Computed values

compound; symmetry; system; functional; result; experiment
tetragonal Cs2SnCl4Br2; I4/mmm, no. 139; I_{Cl}, sublattice concentration 1/16; DD-PBE0; "computed widest gap near the Fermi level 4.526 eV; computed gap between filled and empty levels 4.526 eV"; -
rhombohedral Pb2HfSnO6; R3, no. 146; -; DFT-r2SCAN; "computed widest gap near the Fermi level 3.417 eV; computed gap between filled and empty levels 3.417 eV"; -
trigonal RbMnO6I; P312, no. 149; neutral Mn_{i}, 27-atom supercell; DFT-HSE06; "computed widest gap near the Fermi level 2.437 eV; computed gap between filled and empty levels 2.437 eV; net spin moment of the cell 16 μB; largest spin moment on one atom 4.581 μB"; -
wurtz-stannite AgCd2GaS4; -; Te_{S} (site 3 of 3), sublattice concentration 1/16; DFT-HSE06; "computed widest gap near the Fermi level 2.061 eV; computed gap between filled and empty levels 2.061 eV"; undoped AgCd2GaS4 (Pmn21): band gap = 2.15 eV (300 K)
NiO2; -; sheet; DFT-HSE06; "computed widest gap near the Fermi level 3.279 eV; computed gap between filled and empty levels 3.279 eV"; -
tetragonal LaNbO4; -; Ru_{Nb}, sublattice concentration 1/8; DFT-r2SCAN; "computed widest gap near the Fermi level 1.515 eV; computed gap between filled and empty levels 0.414 eV"; undoped LaNbO4 (monoclinic fergusonite, C2/c): band gap = 4.35 eV (powder, UV-vis diffuse reflectance)
monoclinic ScIn2N3; Cc, no. 9; Pb_{In} (site 2 of 2), sublattice concentration 1/12; DFT-r2SCAN; "computed widest gap near the Fermi level 1.319 eV; computed gap between filled and empty levels 0.000 eV"; -
monoclinic Mg2Pb3S5; C2/m, no. 12; neutral S_{Pb} (site 2 of 2), 40-atom supercell; HSE12; "computed widest gap near the Fermi level 1.303 eV; computed gap between filled and empty levels 1.303 eV"; -
KNaHg2Br6; R-3; neutral Hg vacancy, 40-atom cell; DFT-HSE06; "computed widest gap near the Fermi level 2.745 eV; net spin moment of the cell 2 μB; largest spin moment on one atom 0.154 μB"; -
kesterite-type Cu2ZnSnS4; -; Ni_{Zn}, sublattice concentration 1/4; DFT-HSE06; "computed widest gap near the Fermi level 0.722 eV; computed gap between filled and empty levels 0.000 eV; net spin moment of the cell 2 μB; largest spin moment on one atom 1.297 μB"; -
Zn8S5Te3; P3m1; Hg substituting for Zn (site 6 of 8), 1 in 32; DFT-HSE06; "computed widest gap near the Fermi level 1.018 eV; computed gap between filled and empty levels 1.018 eV"; -
rock salt SrPo; -; -; DFT-HSE06; "computed widest gap near the Fermi level 2.246 eV; computed gap between filled and empty levels 2.246 eV"; -